LaLuCl2Br4 [C2]
functional: SevenNet-l3i5+D3(BJ) (machine-learned potential)
remark: without LO-TO splitting
top zone-centre optical mode: 232 1/cm

intermetallic Co4Ni3 [I4/mmm, #139]
functional: PBEsol
remark: without LO-TO splitting
top zone-centre optical mode: 286 1/cm

sodium palladium nickel hydride Na2PdNiH6 [P-3m1, #164]
functional: MACE-MPA-0 (machine-learned potential)
remark: without LO-TO splitting
top zone-centre optical mode: 1449 1/cm

Ca2MnZnO2SeS [P3m1]
functional: MACE-MPA-0 (machine-learned potential)
remark: without LO-TO splitting
top zone-centre optical mode: 567 1/cm

SrAuTeF [P4/nmm, #129]
functional: PBEsol+D3
remark: without LO-TO splitting
top zone-centre optical mode: 255 1/cm

BaBF5 [Pmn21, #31]
functional: SevenNet-0 (machine-learned potential)
remark: without LO-TO splitting
top zone-centre optical mode: 1113 1/cm

dysprosium platinum silicide Dy2Pt5Si2 [P4/mmm, #123]
functional: PET-OMat-S (machine-learned potential)
remark: without LO-TO splitting
top zone-centre optical mode: 448 1/cm

Co2PtAl4 [R-3m]
functional: MACE-MPA-0 (machine-learned potential)
remark: without LO-TO splitting
top zone-centre optical mode: 338 1/cm

C18Br6 [Fdd2, #43], at 4.5 GPa
functional: rVV10
remark: without LO-TO splitting
top zone-centre optical mode: 2174 1/cm

Nb2CuAl3 [R-3m]
functional: HSE06
remark: without LO-TO splitting
top zone-centre optical mode: 541 1/cm

Ag2HgSnSe2Te2 [C2, #5]
functional: PBEsol
remark: without LO-TO splitting
top zone-centre optical mode: 212 1/cm

CuAu-ordered copper indium sulfide [P-4m2, #115]
functional: WC
remark: without LO-TO splitting
top zone-centre optical mode: 304 1/cm
measured: CuInS2 (I-42d): highest zone-centre phonon 328 cm⁻¹ (infrared spectroscopy)

zirconium vanadium molybdenum carbide Zr3VMoC5 [Cm, #8]
functional: PET-OMat-S (machine-learned potential)
remark: without LO-TO splitting
top zone-centre optical mode: 654 1/cm

Li6UO6 [R-3m], +3% uniaxial strain along [1-100]
functional: PBEsol
remark: without LO-TO splitting
top zone-centre optical mode: 702 1/cm

manganese gallium silicide MnGaSi [Pnma, #62]
functional: PBEsol
remark: without LO-TO splitting
top zone-centre optical mode: 424 1/cm

strontium silver telluride SrAg2Te2 [P-3m1, #164]
functional: MACE-MPA-0 (machine-learned potential)
remark: without LO-TO splitting
top zone-centre optical mode: 116 1/cm